Simulation summary

| crystal | space group | functional | formation energy [eV/atom] | measured |
|---|---|---|---|---|
| orthorhombic Al$_2$CuLi | Cmmm | r2SCAN | -0.20 | - |
| BaHfS3 | I4/mcm | r2SCAN+rVV10 | -2.16 | - |
| fresnoite-type barium titanium germanate | P4bm | r2SCAN | -2.70 | - |
| orthorhombic Rh$_2$Ni$_2$LaSi | Cmmm | r2SCAN | -0.69 | - |
| rhombohedral AlScBr$_6$ | R3 | r2SCAN+rVV10 | -1.59 | - |
| rhombohedral HgBiAgBr$_6$ | R3 | r2SCAN+rVV10 | -0.63 | - |
| RbCaLu(CN2)F4 | Pnma | r2SCAN | -2.74 | - |
| rhombohedral TlSc$_2$C | R$\bar{3}$m | r2SCAN | -0.64 | - |
| In3Ta3O6(BO3)2 | P-62m | r2SCAN+rVV10 | -2.46 | - |
| rhombohedral sodium magnesium fluoride (NaMgF$_3$) | R3c | r2SCAN | -3.50 | NaMgF3 (Pnma): formation enthalpy = -1702 kJ/mol (powder, 298 K, precipitation calorimetry) |
| tetragonal LuBF$_6$ | P$\bar{4}$m2 | r2SCAN | -3.61 | - |
| cubic Be$_2$PdRh | Fm$\bar{3}$m | r2SCAN | -0.66 | - |
| tetragonal TiNaSb | P4/nmm | PBE | -0.37 | - |
| Cu2GaCrO4 | P-3m1 | r2SCAN+rVV10 | -1.67 | - |
| Rh2CdSn | Fm-3m | r2SCAN | -0.38 | - |
| hexagonal mercuric iodide (HgI$_2$) | P6$_3$mc | r2SCAN+rVV10 | -0.24 | HgI2 (α, tetragonal, P42/nmc): formation enthalpy = -105 kJ/mol |